r2SCAN meta-GGA run on Pt2AgCu (P4mm) finished: Drude plasma energy (mean over directions) = 6.311 eV, Drude plasma energy (in the basal plane) = 6.966 eV, Drude plasma energy (along c) = 4.733 eV, resistivity times mean free path, ρλ (mean over directions) = 8.649 10⁻¹⁶ Ω m², resistivity times mean free path, ρλ (in the basal plane) = 7.111 10⁻¹⁶ Ω m², resistivity times mean free path, ρλ (along c) = 15.25 10⁻¹⁶ Ω m²
r2SCAN+rVV10 run on ZrMoTe4 (Pmmn) finished: density of states within about 0.4 eV of the Fermi level = 0.620 states/eV per atom
HSE06 hybrid DFT run on Sr3Ga3Ge2SbO14 (P321) finished: lowest optical phonon at the zone centre (negative if imaginary) = 45.82 cm⁻¹
SevenNet-l3i5 (machine-learned potential) run on MgRuGa (Pmmm) finished: bulk modulus = 94 GPa
revTPSS run on Ti2WSi2 (P4/mbm) finished: energy of formation = -0.76 eV per atom
DFT (PBEsol) run on tin diselenide (SnSe2) (Fdd2) finished: volume = 33.7 Å³ per atom [lab value: SnSe2 (P-3m1): volume = 25.74 Å³/atom (diffraction)]
r2SCAN meta-GGA run on ZrPtPdZn (Imm2) finished: density of states within about 0.2 eV of the Fermi level = 0.547 states/eV per atom, mean Fermi velocity = 5.209 10⁵ m/s
HSE06 hybrid DFT run on Al5P4As (Imm2) finished: calculated band gap = 2.15 eV
HSE06 hybrid DFT run on Zr3Ti2NbN6 (P3m1) finished: density of states within about 0.4 eV of the Fermi level = 0.320 states/eV per atom
r2SCAN+rVV10 run on K2NaInI4 (P2/m), -0.75% uniaxial strain along [010] finished: volume = 40.2 Å³ per atom
DFT-LDA run on Ga3AlPAs3 (R3m), +2.4% biaxial strain in the (11-20) plane, other dimensions held (remark: doubtful: the result may owe much to the strain of another method's geometry) finished: calculated band gap = 0.28 eV
DFT (PBEsol) run on In2B3As2Sb3 (Imm2) finished: volume = 21.6 Å³ per atom
optB88-vdW run on AcScWO6 (P312) finished: volume = 14.6 Å³ per atom
BEEF-vdW run on Ta2NbN3 (Cm) finished: volume = 11.0 Å³ per atom
r2SCAN+rVV10 run on Sc2Se2Te (R3m) finished: energy of formation = -1.74 eV per atom
r2SCAN meta-GGA run on Sc6Bi3SbTe2 (C2) finished: energy of formation = -1.07 eV per atom
r2SCAN meta-GGA run on LiSn2I5 (C2), -1% uniaxial strain along [100] finished: longest distance from I to its first shell of neighbours = 3.459 Å, mean transverse strain = 0.262 %
HISS run on CdZn6S7 (R3m) finished: calculated smallest direct gap = 3.315 eV
MACE-MPA-0 (machine-learned potential) run on Ti4Se5 (I4/m) finished: energy of formation = -1.05 eV per atom
r2SCAN meta-GGA run on Pb2ClF5 (I4mm) finished: mean electron mass = 0.54 electron masses
DFT-LDA run on Ti6Ni4InGa (I4/mmm) (remark: doubtful: it includes the strain energy of another functional's geometry) finished: energy of mixing from Ti3Ni2Ga and Ti3Ni2In in the P4/mmm structure = 10.90 meV/atom
RS-DDH run on Ca3PCl3 (Pm), on the lattice of Cd3PCl3 finished: calculated smallest direct gap = 3.626 eV
mBEEF run on ZnPt2Ga (I4/mmm) finished: density of states within about 0.2 eV of the Fermi level = 0.198 states/eV per atom, mean Fermi velocity = 11.88 10⁵ m/s
OFR2 run on BaPt2As (I-42d), -3% uniaxial strain along [110] finished: volume = 26.9 Å³ per atom
BLYP run on B3N2P (Imm2), +1.2% biaxial strain in the (100) plane finished: energy relative to the unstrained cell = 4.722 meV/atom, mean in-plane stress, positive in tension = 7.562 GPa
LDA (VWN) run on Ca2RuPtO6 (C2/m) finished: density of states within about 0.4 eV of the Fermi level = 0.388 states/eV per atom, spin polarisation near the Fermi level = -4.89 %, largest spin moment on one atom = 0.870 μB
DFT-LDA run on TaRh3 (P63/mmc) finished: volume = 14.0 Å³ per atom [lab value: TaRh3 (Pm-3m): volume = 14.38 Å³/atom (diffraction)]
MACE-MPA-0 (machine-learned potential) run on LaTi2PdRh (I4mm) finished: bulk modulus = 104 GPa
r2SCAN+SOC run on RbCdSbCl6 (P312) finished: energy of formation = -1.41 eV per atom
optB86b-vdW run on Ti3Si4C7 (R3m), +2% biaxial strain in the (10-10) plane finished: calculated band gap = 0.63 eV
r2SCAN+rVV10 run on Mo3S4Se2 (P3m1) (remark: without LO-TO splitting) finished: top optical phonon = 402 cm⁻¹
r2SCAN+rVV10 run on LaIr2B2C (I4/mmm) finished: energy of formation = -0.65 eV per atom